| compound | symmetry | case | theory | atomic volume [Å^3/atom] | measured |
|---|---|---|---|---|---|
| Al2NP | R3m, No. 160 | (10-10) plane strained biaxially by +1.6% | r²SCAN+D3(BJ) | 15.1 | - |
| Y3La3P2As4 | C2, No. 5 | - | DFT (r2SCAN) | 26.6 | - |
| Ni3Cu2Ga | Cmmm | - | DFT (PBEsol) | 11.1 | - |
| calcium zirconium tin oxide (Ca2ZrSnO6) | Pm, No. 6 | - | DFT (PBEsol) | 13.7 | - |
| Zr-V compound ZrV3 | P4/nmm, No. 129 | - | DFT (LDA) | 14.9 | - |
| MnP-type NiSi | Pnma | - | PET-OMAD-S (machine-learned potential) | 11.8 | volume 12.10 Å³/atom (diffraction) |
| bismuth selenide (Bi3Se4) | R-3m, No. 166 | - | rVV10 | 30.2 | volume 29.67 Å³/atom (diffraction) |
| Pb3Sn2STe4 | C2/m, No. 12 | - | SevenNet-l3i5 (machine-learned potential) | 32.4 | - |
| Ti5Co2 | C2/c | -2% uniaxial strain along [010] | DFT (PBEsol) | 14.8 | - |
| AlGaBP3 | Cm, No. 8 | - | DFT (PBEsol) | 17.0 | - |
| SbB2NAs2 | Imm2 | at 2 GPa | rev-vdW-DF2 | 15.0 | - |
| tungsten titanium silicide (WTiSi2) | Pmn2_1, No. 31 | (010) plane strained biaxially by -1.2% | DFT (LDA) | 13.8 | - |
| cadmium selenide (CdSe) | Fm-3m, No. 225 | - | DFT (r2SCAN) | 23.0 | CdSe (P63mc): volume 28.05 Å³/atom (diffraction) |
| magnesium platinum gallium oxide (Mg2PtGaO6) | R3, No. 146 | - | DFT (r2SCAN) | 10.2 | - |
| SiSb4Se7 | P-3m1, No. 164 | - | r²SCAN+rVV10 | 26.0 | - |
| La-Zn-Ag compound La4ZnAg5 | Amm2, No. 38 | - | hybrid DFT (HSE06) | 26.4 | - |
| Ta-Cr compound Ta7Cr | R-3m, No. 166 | - | MS-B86bl | 17.0 | - |
| lead ruthenium sulfide (PbRu2S6) | P-31m, No. 162 | at p = 4 GPa | DFT (r2SCAN) | 18.1 | - |
| GaAl3SbAs3 | P3m1 | +1.2% biaxial strain in the (0001) plane | hybrid DFT (HSE06) | 24.9 | - |
| beryllium manganese sulfide (BeMnS2) | I-42d, No. 122 | at p = 1.5 GPa | PET-OMat-S (machine-learned potential) | 17.5 | - |
| A15 V3Ge | - | +1% uniaxial deformation along [110] | PET-OMAD-S (machine-learned potential) | 13.0 | unstrained V3Ge (Pm-3n): volume 13.55 Å³/atom (diffraction) |
| Nb-Co-Cu-Al compound NbCo2Cu3Al2 | P3m1, No. 156 | - | DFT (r2SCAN) | 13.1 | - |
| LuCa3NP2 | Immm, No. 71 | - | AM05 | 21.2 | - |
| zinc gallium selenide (ZnGa2Se4) | Fd-3m, No. 227 | -1.5% uniaxial deformation along [110] | DFT (r2SCAN) | 21.7 | - |